First-principles data

| Formula | Symmetry | System | experimental value | Theory | Remark | Result |
|---|---|---|---|---|---|---|
| Ruddlesden-Popper ZrBa2O4 | - | Pd on the Zr site, 1 in 5 | - | AM05 | - | calculated widest gap near the Fermi level 1.947 eV; calculated gap between filled and empty levels 1.947 eV |
| AlB5N6 | P3m1 | Si substituting for B (site 3 of 5), 5% Si | - | r2SCAN meta-GGA | - | net spin moment of the cell 1 μB; largest spin moment on one atom 0.099 μB |
| Al2Y6O | Fm-3m, no. 225 | - | - | HSE06 hybrid DFT | - | formation energy -0.85 eV per atom |
| FeAuZn | P4/nmm | - | - | DFT (PBEsol) | without LO-TO splitting | highest zone-center phonon 275 cm⁻¹ |
| nickel tungstate(001) surface | P2_1/c, no. 14 | 5.0 Å film | - | HSEsol | - | magnetic moment 0.33 μB per atom |
| Cd2ZnSeTe2 | Cm | (010) surface, 4.4 Å film | - | MACE-MPA-0 (machine-learned potential) | - | surface energy 0.16 J/m² |
| U3Fe2NiAl3 | P-62m | Cd substituting for Al, 1 in 9 | - | DFT (PBEsol) | doubtful | lattice constant a 6.583 Å; lattice constant c 3.906 Å; mean distance from the doped site to its 12 nearest neighbours 2.904 Å; change in volume per atom 1.184 % |
| TiAg2Cs2S4 | P4_2/mcm, no. 132 | Sb on the Ti site, 1 in 4 | undoped TiAg2Cs2S4 (P42/mcm): optical gap = 2.44 eV (at an unstated temperature, from optical measurements) | HSE06 hybrid DFT | doubtful | calculated widest gap near the Fermi level 0.756 eV |